DFT results

Ca2ZrTiO6 [No. 87], keeping the Sr2ZrTiO6 lattice by HSE06 -> calculated minimum direct band gap 4.203 eV
Ba2TiPbO6 [P4/mmm] by HSE06 -> calculated minimum direct band gap 2.380 eV
HfSSe [No. 156] by PW91 -> calculated minimum direct band gap 1.549 eV
ZrSn3S7Te [R3m], on the lattice of TiSn3S7Te by PBE (remark: doubtful: the gap is so narrow that the bands may be crossed or inverted) -> calculated minimum direct band gap 0.289 eV
SnGe3Se4 [No. 6] by GW (G₀W₀@PBE) -> calculated minimum direct band gap 1.126 eV
ilmenite-type LiAsO3, +1.6% biaxial strain in (0001), no Poisson relaxation by GW (G₀W₀@PBE) -> calculated minimum direct band gap 5.744 eV
C [No. 227], +1.8% shear, axes [110] and [001] by PBEsol -> calculated minimum direct band gap 5.275 eV; vs lab value: unstrained C (diamond, Fd-3m): smallest direct gap = 7.12 eV (single crystal, 133 K, reflectance)
Al3GaN4 [No. 156], under 4.5 GPa pressure by HSE06@PBE -> calculated minimum direct band gap 4.649 eV; vs lab value: Al0.75Ga0.25N (alloy, wurtzite, P63mc): band gap = 5.25 eV (film, 300 K, deep-UV photoluminescence)
wurtzite SiGe [No. 186] by GFN1-xTB (tight binding) -> calculated minimum direct band gap 1.050 eV
HfTiZr2O8 [I-42m], +1.5% biaxial strain in the (001) plane by r2SCAN -> calculated minimum direct band gap 3.953 eV
AsF5 [No. 87], -0.8% (001) biaxial strain by PBE+D3(BJ) -> calculated minimum direct band gap 3.778 eV
Pb2TiSnO6 [No. 107], ε_[100] = +2%, uniaxial by PBEsol -> calculated minimum direct band gap 2.525 eV